Simulation summary

When ordered Ta1.5Nb0.5O5 (P1) (+3% axial strain in the [100] direction) is calculated with mTASK, the calculated band gap is 4.1 eV.
We ran PBEsol0 on In4Al2P3Sb2As (R3) ((10-10) in-plane biaxial strain of -2.25%, no out-of-plane cell relaxation) and found that its calculated band gap is 1.2 eV.
When AsAt3 (R-3) is calculated with vdW-DF2, the calculated band gap is 1.4 eV.
We ran LC-ωPBE on Ag2GeS3 (Cmc21) (-3.6% axial strain in the [010] direction) and found that its calculated band gap is 6.9 eV. Experimentally, unstrained Ag2GeS3 (Cmc21) has a band gap of 1.98 eV (optical absorption edge).